TiGeSi (space group F222) was studied in DFT-PBEsol, where its volume equals 14.6 Å³ per atom.
BaCuBi (space group P6₃/mmc) (at 1 GPa) was studied in SevenNet-0 (machine-learned potential), where its volume equals 30.6 Å³ per atom. Experiment gives BaCuBi (P63/mmc) at ambient pressure a volume of 30.43 Å³/atom (diffraction).
Within DFT (LDA), Ru₅Mo₃ (space group R32) is found to have a volume of 14.1 Å³ per atom.
Within HSEsol, gamma′-Co₄N is found to have a magnetization M of 1.39 Bohr magnetons per atom.
ZnSiN₂ (space group Ima2) was studied in PET-MAD-S 1.6 (machine-learned potential), where its formation energy from the elements equals -0.58 eV/atom.
Ge2HfN4 (space group Cc) was studied in DFT-PBEsol, where its bulk modulus B equals 156 GPa.
Within DFT-PBEsol, MgCdHg₃Te₅ (space group Imm2) is found to have a bulk modulus B of 40 GPa.
Within DFT-PBEsol, SiC (space group Cm) is found to have a formation energy from the elements of -0.01 eV/atom. In experiments on SiC (phase not stated), the formation enthalpy is -65.3 kJ/mol (298 K).